Simulation summary

At the HSE06@PBE level, a (001)-oriented stannic sulfide surface (Fd-3m) (5.2-Å-thick slab) shows a VBM depth below vacuum of 6.60 eV. In experiments on SnS2 (2H polytype, hexagonal layered, P-3m1), the ionisation energy is 6.44 eV (single crystal, (001) face, 300 K, XPS valence band and secondary electron cut-off).
According to AM05, a (10-10)-oriented Ba3NBi surface (P63/mmc) (20.2-Å-thick slab) has a VBM depth below vacuum of 2.30 eV.
According to DFT (PBEsol), the (11-20) surface of SnGe3 (R3m) (8.3 Å film, hydrogen-capped) has a VBM depth below vacuum of 4.45 eV.
At the PBE+D3(BJ) level, a sheet of ZrSeTe (R3m) (2 layers) (remark: doubtful) shows a VBM depth below vacuum of 5.47 eV.
According to DFT (PBE), a sheet of gallium monoselenide has a VBM depth below vacuum of 5.83 eV.
At the DFT (PBEsol) level, a (11-20)-oriented Ga3P2As surface (P3m1) (7.8-Å-thick slab) shows a VBM depth below vacuum of 5.21 eV.
According to DFT (PBEsol), a (10-10)-oriented wurtzite gallium mononitride surface (P63mc) (5.5-Å-thick slab) has a VBM depth below vacuum of 5.79 eV. In the lab, GaN (P63mc) shows an ionisation energy of 7.5 eV (p-type; sum of electron affinity and band gap).
At the DFT (PBEsol) level, a (11-20)-oriented InAlP2 surface (P3m1) (6.0-Å-thick slab) shows a VBM depth below vacuum of 5.61 eV.
At the PBE0@PBE level, a sheet of Hf3S4Se2 (Cm) (2L) shows a VBM depth below vacuum of 6.69 eV.
At the DFT (r2SCAN) level, a sheet of tungsten(IV) sulfide shows a VBM depth below vacuum of 5.89 eV.
At the HSE06@PBE level, a (11-20)-oriented LiAgF2 surface (P63/mmc) (7.3-Å-thick slab) shows a VBM depth below vacuum of 7.73 eV.
At the LAK level, a (10-10)-oriented Sn3SSe2 surface (P-3m1) (3.6-Å-thick slab) shows a VBM depth below vacuum of 4.37 eV.